At the rev-vdW-DF2 level, GaAlNSb [R3m] shows a volume of 18.6 Å³/atom.

According to PET-OMAD-S (machine-learned potential), Pt2Mo-type VNi$_{2}$ [Immm] ((010)-plane biaxial strain: +0.75%) has a volume of 11.0 Å³/atom. In experiments on unstrained VNi2 (Immm), the volume is 11.57 Å³/atom (diffraction).

At the SevenNet-0 (machine-learned potential) level, Mn$_{3}$IrN [Pm$\bar{3}$m] shows a volume of 11.9 Å³/atom. Measurements on it find a volume of 11.98 Å³/atom (diffraction).

At the PET-OMat-S (machine-learned potential) level, GeSi$_{5}$ [C2/m] ((100)-plane biaxial strain: +3.6%) shows a volume of 21.9 Å³/atom.

According to GFN1-xTB (tight binding), GaIn2BN4 [Cm] has a volume of 13.1 Å³/atom.

At the GGA-PBE level, CaZrNP [R3m] shows a volume of 17.0 Å³/atom.

At the SevenNet-l3i5 (machine-learned potential) level, Ru$_{5}$Ni$_{3}$Ge$_{4}$ [Pmm2] shows a volume of 13.4 Å³/atom.

At the GGA-PBEsol level, Co$_{5}$Pd [R32] (ε_[1$\bar{1}$00] = -3%, uniaxial) shows a volume of 11.0 Å³/atom.

According to r²SCAN, CuAlSSe [R3m] has a volume of 20.2 Å³/atom.

At the PBE+D3(BJ) level, AuGaCl4 [C2/m] shows a volume of 23.4 Å³/atom.

At the GGA-PBEsol level, δ-WN [P$\bar{6}$m2] shows a volume of 10.1 Å³/atom. When it is measured, the volume is 10.23 Å³/atom (diffraction).

According to MACE-MPA-0 (machine-learned potential), Mg$_{6}$AuAg [I4/mmm] (remark: doubtful) has a volume of 19.7 Å³/atom.

According to SevenNet-l3i5 (machine-learned potential), Tl$_{2}$Ge$_{2}$Cl$_{3}$Br$_{3}$ [P$\bar{4}$m2] has a volume of 31.5 Å³/atom.

At the rigid-ion Morse (force field) level, Ruddlesden-Popper Sr$_{3}$Fe$_{2}$O$_{6}$ ((110)-plane biaxial strain: -1.2%) shows a volume of 13.7 Å³/atom.

At the GGA-PBEsol level, Y$_{2}$Re$_{4}$SiGeC$_{2}$ [Amm2] (under 12 GPa pressure) shows a volume of 14.8 Å³/atom.

At the rSCAN level, In2PSb [P-4m2] (at 3 GPa) shows a volume of 28.8 Å³/atom.

At the optB88-vdW level, ordered Mo$_{0.5}$W$_{0.5}$S$_{2}$ [P$\bar{6}$m2] ((0001)-plane biaxial strain: -1%) shows a volume of 18.2 Å³/atom.

According to GGA-PBEsol, zinc-blende CuCl [F-43m] (+1.5% biaxial strain in the (110) plane) has a volume of 19.0 Å³/atom. Measurements on unstrained CuCl (F-43m) find a volume of 19.90 Å³/atom (diffraction).

At the GGA-PBEsol level, Fe2CoNi [Cmcm] shows a volume of 10.9 Å³/atom.

According to GGA-PBEsol, cubic LaTiO$_{3}$ [Pm$\bar{3}$m] has a volume of 12.0 Å³/atom. In the lab, it shows a volume of 12.05 Å³/atom (diffraction).

According to SCAN, MgSc2O4 [Fd-3m] has a volume of 11.9 Å³/atom.

At the MACE-MPA-0 (machine-learned potential) level, SnSi$_{2}$Ge$_{3}$ [Imm2] shows a volume of 23.8 Å³/atom.

According to DFT-LDA, In$_{2}$GaAl$_{3}$N$_{6}$ [Cm] has a volume of 11.9 Å³/atom.

At the GGA-PBEsol level, MoNi [P4/mmm] ((001)-plane biaxial strain: -0.8%) shows a volume of 12.7 Å³/atom.